Computed values

rhombohedral AlGaO<sub>3</sub> (space group R3c, No. 161) was studied in PBEsol+D3(BJ) (remark: doubtful: it includes the strain energy of another functional's geometry), where its energy relative to the R32 order equals -6.958 meV/atom. A sheet of AsSbSeTe2 was studied in HSE06 (remark: doubtful), where its ionization energy equals 4.89 eV. Within r²SCAN+rVV10, rhombohedral Li<sub>2</sub>O<sub>6</sub>PSb (space group R-3, No. 148) is found to have a calculated smallest direct gap of 3.170 eV. Measurements on N4Si3 (P63/m) at ambient pressure find a volume of 10.40 Å³/atom (295 K, diffraction). γ-N<sub>4</sub>Si<sub>3</sub> (space group Fd-3m, No. 227) (1.5 GPa) was studied in PET-MAD-S 1.6 (machine-learned potential), where its volume equals 8.2 Å³/atom. hexagonal CuGa<sub>2</sub>InO<sub>4</sub> (space group P-6m2, No. 187) was studied in HSEsol, where its calculated band gap equals 0.00 eV. MnTe (space group P63/mmc) (+4.5% shear strain between [11-20] and [0001]) was studied in PET-OMat-S (machine-learned potential) (remark: doubtful: it relaxed to a cell whose proportions differ from the given one's by over 8%), where its energy relative to the unstrained cell equals 3.284 meV/atom and its shear stress equals 0.999 GPa. ScCu2 (space group I4/mmm) was studied in PET-MAD-S 1.6 (machine-learned potential), where its volume equals 14.9 Å³/atom. Within rigid-ion Morse (force field), rhombohedral ordered Mg<sub>0.5</sub>Zn<sub>0.5</sub>O (space group R3m, No. 160) (+2% biaxial strain parallel to (10-10)) is found to have a volume of 12.1 Å³/atom. Within HSE06@PBE, monoclinic Al<sub>2</sub>NbO<sub>8</sub>Ta (space group Cm, No. 8) is found to have a calculated smallest direct gap of 5.931 eV. Within PET-MAD-S 1.6 (machine-learned potential), cubic Al<sub>7</sub>Pt<sub>3</sub> (space group Im-3m, No. 229) (-3% biaxial strain in (110), no Poisson relaxation) is found to have an energy relative to the unstrained cell of 27.56 meV/atom and a mean in-plane stress, positive in tension of -9.309 GPa. When Br2Cd (R-3m) is measured, the band gap is 4.47 eV. CdCl2-type Br<sub>2</sub>Cd was studied in optB88-vdW, where its calculated band gap equals 2.52 eV. Within PBE+D3(BJ), monoclinic Ga<sub>2</sub>NP (space group Cm, No. 8) (+0.5% strain applied along the [001] axis) is found to have an energy relative to the unstrained cell of 0.196 meV/atom and a uniaxial stress, positive in tension of 0.799 GPa. monoclinic Hf<sub>3</sub>S<sub>5</sub>Se<sub>3</sub>Zr (space group Cm, No. 8) (+0.5% biaxial strain parallel to (100)) was studied in PBE+D3(BJ), where its mean electron effective mass equals 0.52 m_e. monoclinic ordered Ga<sub>1.5</sub>Al<sub>0.5</sub>O<sub>3</sub> (space group Cm, No. 8) (under +4.5% shear between [100] and [010]) was studied in WC, where its hole mass (harmonic mean over directions) equals 3.417 m_e. Within PBEsol, rhombohedral Ni<sub>5</sub>Pd (space group R32, No. 155) (spin-unpolarized) (remark: doubtful: the average over energy may be far from the value at the Fermi level itself, and can even change the other way) is found to have a density of states within about 0.4 eV of the Fermi level of 2.249 states/eV per atom. tetragonal As<sub>4</sub>Mg<sub>7</sub>Mn (space group P-42m, No. 111) (3 GPa) was studied in r²SCAN+rVV10 (remark: doubtful), where its net magnetic moment equals 0.16 μB/atom. Within r2SCAN, Al1 Ga1 In2 O6 (space group Cm) (-1.2% biaxial strain in the (100) plane) is found to have a lattice constant a of 12.45 Å, a lattice constant b of 3.158 Å, a lattice constant c of 5.876 Å, a density of 6.101 g/cm³, a mean distance to the nearest neighbour of 1.911 Å and a shortest distance from Al to its first shell of neighbours of 1.759 Å. Within MACE-MPA-0 (machine-learned potential), PbSrZr2O6 (space group P4/mmm) is found to have a formation energy of -2.95 eV/atom. monoclinic Mn<sub>3</sub>Sn<sub>2</sub>V<sub>3</sub> (space group Pm, No. 6) (-2% strain applied along the [010] axis) was studied in PBEsol, where its longest distance from V to its first shell of neighbours equals 3.171 Å and its mean transverse strain equals 0.649 %. Measurements on TiAu2 (I4/mmm) find a volume of 16.74 Å³/atom (diffraction). TiAu2 (space group I4/mmm) was studied in MACE-MPA-0 (machine-learned potential), where its volume equals 17.2 Å³/atom. Within PET-OMat-S (machine-learned potential), rhombohedral Cu<sub>3</sub>Ni<sub>3</sub>Sn<sub>2</sub> (space group R-3m, No. 166) (remark: without LO-TO splitting) is found to have a highest zone-center phonon frequency of 221 cm-1. Within PBEsol, rhombohedral S<sub>4</sub>SeSn<sub>4</sub>Te<sub>3</sub> (space group R3m, No. 160) is found to have a volume of 27.1 Å³/atom. SnGeO4 (space group P21/c) (+0.75% biaxial strain in the (100) plane) was studied in PBE, where its calculated smallest direct gap equals 0.679 eV. trigonal AlAs<sub>2</sub>In<sub>2</sub>Sb (space group P3m1, No. 156) (-2.4% biaxial strain parallel to (0001)) was studied in r2SCAN (remark: without LO-TO splitting), where its highest zone-center phonon frequency equals 354 cm-1. InSe (space group R3m) was studied in PBE+D3(BJ), where its volume equals 29.0 Å³/atom. cubic Fe<sub>3</sub>NRh (space group Pm-3m, No. 221) was studied in PBEsol (remark: doubtful), where its volume equals 10.9 Å³/atom. When Ag (Fm-3m) is measured, the C11 is 119 GPa (single crystal), the Poisson's ratio is 0.37 (fcc, 298 K) and the longitudinal speed of sound is 3650 m/s (298 K). Ag was studied in PBEsol (remark: doubtful), where its elastic constant C11 equals 144.2 GPa, its Poisson's ratio (Hill average) equals 0.366 and its longitudinal speed of sound in a polycrystal equals 3.933 km/s. Within PBEsol, tetragonal HfN<sub>3</sub>NbZr (space group I4mm, No. 107) (-0.8% biaxial strain parallel to (001)) is found to have a strain normal to the (001) plane of 0.324 %. Within LAK, Zn2SeTe (space group P3m1) is found to have a volume of 26.9 Å³/atom. As measured, unstrained Gd2O3 (Ia-3) has a volume of 15.70 Å³/atom (diffraction). hexagonal Gd2O3 (space group P-3m1) (-4.5% uniaxial strain along [1-100]) was studied in PBEsol, where its volume equals 13.8 Å³/atom. Within MACE-MPA-0+D3(BJ) (machine-learned potential), Al5P2As3 (space group R3m) is found to have a bulk modulus of 93 GPa. CaMgO4 (space group P21/c) was studied in LDA (remark: doubtful: it includes the strain energy of another functional's geometry), where its formation energy equals -2.22 eV/atom.